Calculated properties

At the HSE06 hybrid DFT level, V<sub>2</sub>Ag<sub>5</sub>Au<sub>3</sub> (space group Amm2) (remark: doubtful: the cells may be in different spin or electronic states, so their differences needn't come from the stated change) shows a DOS within ~0.4 eV of E<sub>F</sub> of 0.262 states/eV per atom.

According to DFT-LDA, Rh<sub>5</sub>Co (space group P4/mmm) has a magnetic moment of 0.00 μB per atom.

According to HSE06 hybrid DFT, NaO<sub>2</sub>Cl (space group C2/c) has a cell volume per atom of 15.6 Å³ per atom.

At the DD-r2SCANH level, zinc hexafluorostannate (space group R-3) shows a computed E<sub>g</sub> (direct) of 9.667 eV.

At the r2SCAN meta-GGA level, Sc<sub>3</sub>InN<sub>4</sub> (space group Pm-3m) (at 7.5 GPa) shows a cell volume per atom of 11.4 Å³ per atom.

At the DFT (PBEsol) level, L12 Mn3Ge (space group Pm-3m) (+2.4% uniaxial strain along [001]) (remark: without LO-TO splitting) shows a maximum zone-center phonon frequency (no LO-TO splitting) of 307 1/cm.

According to HSE03+SOC, CoPdSn<sub>2</sub> (space group P-3m1) (on the lattice of CoCuSn2) has a DOS within ~0.2 eV of E<sub>F</sub> of 0.440 states/eV per atom and a mean Fermi speed of 7.921 10⁵ m/s.

According to PET-OMAD-S (machine-learned potential), Si<sub>5</sub>C<sub>3</sub>Ge<sub>2</sub> (space group I-4m2) (+1.6% biaxial strain in the (001) plane, other dimensions held) has a softest optical mode frequency at q = 0 (negative if unstable) of 57.40 1/cm.

Measurements on BaS2 (C2/c) find a highest zone-centre phonon of 474 cm⁻¹ (nanostructure, Raman). According to DFT (PBEsol), barium disulfide (space group Immm) (remark: without LO-TO splitting) has a maximum zone-center phonon frequency (no LO-TO splitting) of 470 1/cm.

At the HSE06 hybrid DFT level, MgMnSn (space group P4/nmm) shows a softest optical mode frequency at q = 0 (negative if unstable) of 76.27 1/cm.

At the r2SCAN meta-GGA level, MgAu<sub>5</sub>As (space group P4/mmm) shows a softest optical mode frequency at q = 0 (negative if unstable) of 47.33 1/cm.

At the B3PW91 level, NaCuC<sub>2</sub> (space group P4/mmm) shows a cell volume per atom of 18.1 Å³ per atom.

According to r2SCAN meta-GGA, LaCuGaAl<sub>2</sub> (space group Imm2) (on the lattice of LaPdGaAl2) has a room-temperature resistivity of 20.5 μΩ·cm.

According to HSE06 hybrid DFT, Sr<sub>2</sub>Pt<sub>3</sub>Ge (space group R-3m) has a softest optical mode frequency at q = 0 (negative if unstable) of 69.46 1/cm.

At the DFT-LDA level, Zn<sub>2</sub>Si<sub>2</sub>PAs<sub>3</sub> (space group C2) (+3% biaxial strain in the (001) plane) shows an elastic strain energy of 16.93 meV atom⁻¹ and an average in-plane stress (tensile positive) of 4.435 GPa.

As measured, unstrained CeO2 (Fm-3m) has a volume of 13.18 Å³/atom (298 K, diffraction). At the optB88-vdW level, ceria (cerium dioxide) (-1.6% biaxial strain in the (001) plane) shows a cell volume per atom of 13.6 Å³ per atom.

According to r2SCAN meta-GGA, In<sub>4</sub>As<sub>3</sub>Sb (space group Amm2) has a cell length a of 4.399 Å, a b lattice parameter of 8.820 Å, a c-axis lattice parameter of 12.45 Å, a density of 5.541 g/cm³ and a ⟨d<sub>NN</sub>⟩ of 2.669 Å.

At the GW (G0W0 from HSE06) level, Al3GaO4 (space group P1) shows a computed energy gap of 4.47 eV.

At the PET-MAD-S 1.6 (machine-learned potential) level, Hf<sub>4</sub>PtRh (space group P4/mmm) shows a modulus of rigidity (Hill average) of 47.95 GPa, a VRH Young's modulus of 128.3 GPa, a C11 of 187.3 GPa, a C12 of 120.4 GPa, a C13 of 108.9 GPa and a C33 of 150.8 GPa.

According to PET-MAD-S 1.6+D3(BJ) (machine-learned potential), InAl<sub>4</sub>N<sub>5</sub> (space group R-3m) (remark: without LO-TO splitting) has a maximum zone-center phonon frequency (no LO-TO splitting) of 796 1/cm.

At the DFT (PBEsol) level, Na2Be2AsP (space group Imma) shows a compression modulus of 49 GPa.

At the r2SCAN meta-GGA level, SrCa<sub>2</sub>Te<sub>3</sub> (space group P-3m1) shows a softest optical mode frequency at q = 0 (negative if unstable) of 68.08 1/cm, an orientation-averaged phonon thermal conductivity at 300 K of 5.542 W m⁻¹ K⁻¹, a basal-plane (⊥ c) lattice thermal conductivity at T = 300 K of 5.468 W m⁻¹ K⁻¹, a lattice thermal conductivity κ<sub>L</sub> along c at 300 K of 5.691 W m⁻¹ K⁻¹ and an isotropic average of the lattice thermal conductivity tensor at 300 K in the absence of isotopic disorder of 5.721 W m⁻¹ K⁻¹.

At the HSEsol level, KNaMg2Si4O10F2 (space group C2/m) (-4.5% uniaxial strain along [100], other dimensions held) shows a computed E<sub>g</sub> (direct) of 7.308 eV.

At the r2SCAN meta-GGA level, Al2BP2As (space group P3m1) (-1% biaxial strain in the (10-10) plane) shows a cell volume per atom of 18.1 Å³ per atom.